First-principles data

rock-salt KCl [Fm-3m] / GGA-PBEsol / mean atomic volume 30 Å3/atom; vs experimental value: volume 31.08 Å³/atom (298 K, diffraction)
Cs2HgSe [Fm-3m] / SevenNet-0 (machine-learned potential) / mean atomic volume 41 Å3/atom
Li2BaS2 [I4/mmm] / r2SCAN0 / mean atomic volume 20 Å3/atom
CoIr2Si6 [P-3m1] / r²SCAN / mean atomic volume 14 Å3/atom
AgScO2 [P6_3/mmc] / r²SCAN / mean atomic volume 14 Å3/atom
MnIrCu2 [I4/mmm] / HSE / mean atomic volume 13 Å3/atom
ordered CdSe0.25Te0.75 [Pm], -1.5% biaxial strain in the (001) plane / r²SCAN / mean atomic volume 33 Å3/atom
Pt2CuZn [P4/mmm] / AM05 / mean atomic volume 13 Å3/atom
MgYIr2Ge2 [P-3m1] / HSE12s / mean atomic volume 17 Å3/atom
MgZnCd2Te4 [Pm] / GGA-PBEsol / mean atomic volume 32 Å3/atom
TaNi [P4/nmm] / PET-OMat-S (machine-learned potential) / mean atomic volume 15 Å3/atom
MnCoNi4 [Pmm2], at 20 GPa / MEAM (force field) / mean atomic volume 10 Å3/atom